DFT results

L12 Pd3Sn (Pm-3m, No. 221); DFT-PBEsol; computed band gap 0.00 eV
LiScAuIn (F-43m); r²SCANh; computed band gap 0.61 eV
MnIn (P6/mmm, No. 191), uniaxially strained by +2% along [11-20], zero transverse strain; DFT-HSE06; computed band gap 0.00 eV
3R-molybdenum diselenide (R3m, No. 160); DD-RSH-CAM; computed band gap 1.34 eV [experiment: MoSe2 (R3m): optical gap = 1.54 eV (nanostructure, 1 layer, photoluminescence)]
HfPtNi2 (P4/mmm); DFT-HSE06; computed band gap 0.00 eV
Ba2LaTaO6 (C2/m); RS-DDH; computed band gap 5.73 eV
ordered In0.5Ga0.5N (P-4m2, No. 115), -1% (100) biaxial strain; optB88-vdW; computed band gap 0.45 eV [experiment: In0.5Ga0.5N (alloy, wurtzite, P63mc): band gap = 1.75 eV (film, 295 K, optical absorption)]
Zn5SSe4 (R3m), -1.2% biaxial strain in the (11-20) plane; DFT-HSE06; computed band gap 2.56 eV [experiment: ZnS0.2Se0.8 (P63mc): band gap = 2.84 eV (nanostructure, UV-vis absorption edge)]
TiSiC2 (P6_3mc, No. 186); DFT-HSE06; computed band gap 1.70 eV
HfNiCuIn (F-43m, No. 216); DFT-HSE06; computed band gap 0.00 eV
VW2 (C2/m, No. 12); vdW-DF3-opt1; computed band gap 0.00 eV
ZrPt2Zn (Fm-3m, No. 225); DFT-HSE06; computed band gap 0.00 eV
MgCdSSe (P3m1), at 8 GPa; TPSSh; computed band gap 2.49 eV
half-Heusler YPdSb (F-43m, No. 216), -1.2% (001) biaxial strain; DFT-HSE06; computed band gap 0.40 eV
ScInZr2C4 (Cmmm, No. 65), in the unit cell of ScInZr2N4; DFT-HSE06; computed band gap 0.00 eV
Zn4SSe2Te (Pmm2, No. 25), [100], [010] shear strain component = +2.4%; DFT-HSE06; computed band gap 1.99 eV
CsK2Cu3As2 (R-3m, No. 166); DSH; computed band gap 2.53 eV
Ga2Al2N3P (Cm, No. 8); DFT-HSE06; computed band gap 0.59 eV
Cu3Zn (Pmm2, No. 25); HSEsol; computed band gap 0.00 eV
α-PbO2-type germanium dioxide (Pbcn, No. 60), [001], [010] shear strain component = +1.8%; DFT-HSE06; computed band gap 4.07 eV [experiment: unstrained GeO2 (amorphous): optical gap = 5.63 eV]
GaAl2BAs4 (Amm2, No. 38), in the unit cell of GaAl2BP4; DFT-HSE06; computed band gap 1.22 eV
SrZrSi2O7 (C2, No. 5), +2% biaxial strain in (001), no Poisson relaxation; DFT-HSE06; computed band gap 6.23 eV
ordered GeSe0.25S0.75 (Pm, No. 6); DFT-HSE06; computed band gap 1.64 eV
ordered Mg0.5Zn0.5O (P4/mmm, No. 123), SL with (m, n) = (3, 3); DSH; computed band gap 4.87 eV [experiment: Mg0.5Zn0.5O (alloy): band gap = 4.5 eV (film)]